Measurements on AgCl (Fm-3m) find an electron affinity of 3 eV. With PBE+D3, we obtain for the rock-salt silver monochloride (001) surface (11.2 Å film) a CBM depth below vacuum of 4.50 eV.
Calculations on the monoclinic GeSiN$_{2}$O (001) surface in P2$_{1}$ (9.6 Å film) with HSE06@PBE yield a calculated direct gap E$_{g}$,dir of 4.410 eV.
Calculations on Ge$_{\mathrm{Si}}$ (q = 0) (next to 1 C) in monoclinic Si$_{3}$CGe$_{2}$ in Cm (30-atom cell) with DFT (PBEsol) yield a DOS within ~0.4 eV of E$_{F}$ of 0.100 states/eV per atom.
With DFT-LDA, we obtain for a thin film exposing the (111) face of Al$_{3}$Co (about 11 Å thick) a work function φ of 4.44 eV.
With optB88-vdW, we obtain for a thin film exposing the (100) face of hafnium monosilicide (about 14 Å thick, with Zr for the outermost Hf) a work function φ of 3.01 eV.
With DFT (PBE), we obtain for the rhombohedral BeGePAs (11$\bar{2}$0) surface in R3m (9.5 Å film) a surface energy γ of 0.76 J m-2.
Calculations on monoclinic CdHg$_{5}$Se$_{5}$S in Pm with Stillinger-Weber (force field) yield a volume per atom of 27.5 Å3/atom.
With DFT-LDA, we obtain for the rhombohedral silver chromium disulfide (11$\bar{2}$0) surface in R3m (3.5 Å film) a net magnetic moment μ of 0.75 μB/atom.
When MoGe2 (Pnma) is measured, the volume is 15.65 Å³/atom (diffraction). With DFT (PBE), we obtain for orthorhombic molybdenum digermanide in Pnma a volume per atom of 16.0 Å3/atom.
Calculations on the tetragonal Sc$_{2}$S$_{2}$Se (100) surface in I$\bar{4}$m2 (11.3 Å film) with DFT-LDA yield a calculated E$_{gap}$ of 0.00 eV.
In experiments on bulk In0.5Ga0.5Sb (alloy, F-43m), the band gap is 0.43 eV. With r2SCAN meta-GGA, we obtain for the CuPt-ordered In$_{0.5}$Ga$_{0.5}$Sb (11$\bar{2}$0) surface (6.7 Å film) a calculated direct gap E$_{g}$,dir of 0.676 eV.
With DFT (PBE), we obtain for the rhombohedral VTaC$_{2}$ (11$\bar{2}$0) surface in R$\bar{3}$m (6.2 Å film) a surface energy γ of 3.15 J m-2.
Calculations on the (11-20) surface of WP in P-6m2 (6.4 Å film) with DFT (PBEsol) yield a DOS within ~0.2 eV of E$_{F}$ of 0.592 states/eV per atom.
With HSE06 hybrid DFT, we obtain for tetragonal B$_{2}$NAs in P$\bar{4}$m2 a calculated max. energy gap near E$_{F}$ of 0.687 eV and a calculated energy gap between occupied and unoccupied states of 0.687 eV.
With DFT (PBE), we obtain for the rhombohedral La$_{2}$WO$_{6}$ (11$\bar{2}$0) surface in R$\bar{3}$ (6.4 Å film) a valence band maximum below the vacuum level of 5.77 eV.
With DFT-LDA, we obtain for triclinic HfZrTi$_{2}$O$_{8}$ in P1 (remark: doubtful: it includes the strain energy of another functional's geometry) a mixing enthalpy with respect to Pc ZrTiO$_{4}$ and Pc HfTiO$_{4}$ of 0.281 meV per atom.
With DFT (PBE), we obtain for a thin film exposing the (11$\bar{2}$0) face of CaMg (about 7 Å thick ({110} on the underlying cubic axes), with La for the outermost Ca) a work function φ of 2.70 eV.
Calculations on Br$_{\mathrm{i}}$ (q = 0) in wurtzite lithium bromide in P6$_{3}$mc (36-atom cell, Li-rich) with PET-OMat-S (machine-learned potential) yield a defect formation enthalpy ΔH$_{f}$ of 4.45 eV.
With MS2, we obtain for the monoclinic Ga$_{2}$Al$_{2}$GeO$_{8}$ (001) surface in C2/m (15.2 Å film) a calculated direct gap E$_{g}$,dir of 1.787 eV.
With PBE+D3(BJ), we obtain for trigonal In$_{2}$Ga$_{2}$SSe$_{3}$ in P3m1 a unit cell dimension a of 3.851 Å and a length of lattice vector c of 16.36 Å.
With rev-vdW-DF2, we obtain for a sheet of WO2Cl2 in Pmc21 (2 layers) an energy of cleavage of 0.08 J m-2.
In the lab, AlAs (zincblende, F-43m) shows an electron affinity of 3.5 eV (298 K). With DFT (PBE), we obtain for the aluminium arsenide (110) surface (16.2 Å film) a CBM depth below vacuum of 4.29 eV.
With DFT (PBE), we obtain for the (11-20) surface of Si2CGe in P3m1 (5.2 Å film) a DOS within ~0.2 eV of E$_{F}$ of 0.491 states/eV per atom.
Calculations on Nb$_{\mathrm{Zr}}$ (site 1 of 2) in orthorhombic ordered Zr$_{0.75}$Hf$_{0.25}$O$_{2}$ in Pmm2 (1 in 6) with DFT (PBEsol) (remark: doubtful) yield a largest local spin magnetic moment μ$_{spin}$ of 0.716 Bohr magnetons.
With DFT (PBE), we obtain for Al4AsP3 in Pm a mean separation ⟨d⟩ between phosphorus and its 4 closest neighbors of 2.384 Å and a mean separation ⟨d⟩ between arsenic and its 4 closest neighbors of 2.442 Å.
With r2SCAN meta-GGA, we obtain for a two-dimensional crystal of NiGaS$_{2}$BrCl a net magnetic moment μ of 0.03 μB/atom.
Calculations on Fe substituting for Pt in Ir2PtCu2Al3 in Cmm2 (1 in 4) with r2SCAN meta-GGA yield a DOS within ~0.4 eV of E$_{F}$ of 0.375 states/eV per atom, a spin polarisation of the electronic states near the Fermi level of -6.87 %, a total spin moment per cell of 3.306 Bohr magnetons and a largest local spin magnetic moment μ$_{spin}$ of 3.083 Bohr magnetons.
With DFT (PBE), we obtain for monoclinic InGaS$_{3}$ in Cm a frequency of the lowest Γ-point optical mode (negative values denote imaginary frequencies) of 59.56 cm-1.
With DFT (PBEsol), we obtain for a thin film exposing the (111) face of Fe$_{3}$Pt (about 11 Å thick, with Mn for the outermost Fe) a DOS within ~0.2 eV of E$_{F}$ of 1.245 states/eV per atom, a spin polarisation of the electronic states near the Fermi level of -37.24 % and a largest local spin magnetic moment μ$_{spin}$ of 3.339 Bohr magnetons.
Calculations on the monoclinic Co$_{3}$Ni$_{2}$Si$_{10}$ (001) surface in C2/m (8.0 Å film) with r2SCAN meta-GGA yield a work function φ of 5.17 eV.
Calculations on monoclinic Mg$_{2}$Zn$_{6}$S$_{6}$SeTe in Cm with DFT (PBEsol) yield a mean separation ⟨d⟩ between zinc and its 4 closest neighbors of 2.385 Å and a mean separation ⟨d⟩ between magnesium and its 4 closest neighbors of 2.491 Å.
Calculations on a two-dimensional crystal of rhombohedral ordered InSe$_{0.5}$S$_{0.5}$ in R3m (2 layers) with DFT (PBE) yield a calculated direct gap E$_{g}$,dir of 1.212 eV.